Q: What does GFN1-xTB (tight binding) give for SnGe (F-43m) (+1.6% biaxial strain in the (001) plane)?
A: The strain energy is 3.125 meV atom⁻¹ and the ⟨σ_∥⟩ (tension positive) is 1.081 GPa.

Task: estimate the DFT (LDA) result for rutile ZnF2 (P42/mnm) (at 9 GPa).
Answer: average volume per atom 10.5 Å^3/atom
In the lab, ZnF2 (P42/mnm) at ambient pressure shows a volume of 11.55 Å³/atom (diffraction).

Task: estimate the PET-OMAD-S (machine-learned potential) result for cubic ZrW3N4 (Pm-3m, cubic).
Answer: bulk modulus B_0 372 GPa

Task: estimate the PET-OMAD-S (machine-learned potential) result for ZnAl2Se4 (I-4).
Answer: bulk modulus B_0 41 GPa
As measured, it has a bulk modulus of 43.7 GPa (defect chalcopyrite, second-order Birch-Murnaghan fit, high-pressure X-ray diffraction).

Task: estimate the DFT (LDA) result for B31 NiSi.
Answer: electronic DOS in a window of about ±0.2 eV centered on the Fermi energy 0.247 states/eV per atom

Q: What does GLLB-SC give for B1 CaS?
A: The calculated bandgap energy is 4.55 eV.
As measured, CaS (Fm-3m) has a band gap of 4.41 eV.

Task: estimate the DFT-PBEsol result for NiAg (I41/amd).
Answer: ΔE_f 0.27 eV atom⁻¹

Task: estimate the PET-MAD-S 1.6 (machine-learned potential) result for hexagonal Zr2MoN (P63/mmc, hexagonal).
Answer: minimum optical phonon frequency ω_min at the Γ point (imaginary modes negative) -66.39 cm-1

Task: estimate the MACE-MPA-0 (machine-learned potential) result for Ta2VN3 (P-6).
Answer: ΔE_f -0.92 eV atom⁻¹

Q: What does GLLB-SC give for calcite-type InBO3 (R-3c, rhombohedral)?
A: The calculated bandgap energy is 5.29 eV.
As measured, it has a band gap of 5.4 eV (powder).

Task: estimate the AM05+SOC result for cubic NaIn (Fd-3m, cubic).
Answer: average volume per atom 24.8 Å^3/atom
Experiment gives NaIn (Fd-3m) a volume of 24.63 Å³/atom (diffraction).

Task: estimate the DFT (LDA) result for cubic ZrCoAs (F-43m, cubic).
Answer: minimum optical phonon frequency ω_min at the Γ point (imaginary modes negative) 227.2 cm-1

Q: What does DFT-PBEsol give for tetragonal Ge3Si (P-4m2, tetragonal)?
A: The elastic stiffness coefficient c33 is 126.5 GPa, the elastic stiffness coefficient c44 is 65.25 GPa, the Poisson's ratio (Hill) is 0.211, the estimated Vickers hardness (empirical correlation) is 8.050 GPa, the longitudinal wave speed c_L in a polycrystal is 5.597 km s⁻¹ and the shear sound speed (polycrystalline) is 3.388 km s⁻¹.

Task: estimate the DFT (r2SCAN) result for trigonal HfNbN (P3m1, trigonal) (in the HfMoN lattice).
Answer: room-temperature resistivity 25.9 μΩ-cm

Task: estimate the DFT (r2SCAN) result for B2 CoGa (Pm-3m, cubic).
Answer: bulk modulus B_0 203 GPa

Q: What does MACE-MPA-0 (machine-learned potential) give for A15 V3Co (in the V3Ir lattice)?
A: The minimum optical phonon frequency ω_min at the Γ point (imaginary modes negative) is -29.46 cm-1.

Q: What does PET-OMAD-S (machine-learned potential) give for nitratine (NaNO3) (R-3c)?
A: The modulus of rigidity (Hill average) is 15.28 GPa, the Young's modulus (Voigt–Reuss–Hill average) is 38.85 GPa, the elastic stiffness coefficient c11 is 60.12 GPa, the elastic stiffness coefficient c12 is 21.46 GPa, the elastic stiffness coefficient c13 is 17.33 GPa and the elastic stiffness coefficient c33 is 33.73 GPa.
Experimentally, NaNO3 (R-3c) has a shear modulus of 12 GPa (nitratine, single crystal, 298 K, isotropic average), a C11 of 56.8 GPa (by ultrasonic pulse echo, on a single crystal), a C12 of 18.9 GPa (nitratine, single crystal, 298 K), a C13 of 18 GPa (by ultrasonic pulse echo, on a single crystal) and a C33 of 32.84 GPa (ultrasonic).

Q: What does DFT (r2SCAN) give for hexagonal TiMoN2 (P63/mmc, hexagonal)?
A: The unit-cell edge length a is 2.853 angstrom, the lattice parameter c is 11.13 angstrom, the density ρ is 7.276 g/cc and the avg. NN distance r_NN is 2.146 angstrom.

Task: estimate the DFT-PBE result for rock-salt ScN (Fm-3m) (-1% uniaxial strain along [001]).
Answer: average volume per atom 11.4 Å^3/atom
Experimentally, unstrained ScN (Fm-3m) has a volume of 11.39 Å³/atom (diffraction).

Task: estimate the DFT (r2SCAN) result for L10 NiCu.
Answer: Fermi velocity averaged over the Fermi surface 3.218 10⁵ m/s

Task: estimate the r2SCAN+rVV10 result for ZnTe (F-43m).
Answer: average volume per atom 28.2 Å^3/atom
In the lab, it shows a volume of 28.22 Å³/atom (diffraction).

Task: estimate the HSE06@PBE result for tetragonal BaO2 (+1.5% shear, axes [110] and [001]).
Answer: calculated bandgap energy 3.95 eV

Task: estimate the DFT (r2SCAN) result for rhombohedral Ca2N (R-3m, rhombohedral).
Answer: ΔE_f -0.90 eV atom⁻¹

Task: estimate the DFT (r2SCAN) result for AlB2-type YB2 (P6/mmm) (-1.5% biaxial strain in the (10-10) plane).
Answer: average volume per atom 11.9 Å^3/atom
Experiment gives unstrained YB2 (P6/mmm) a volume of 11.98 Å³/atom (diffraction).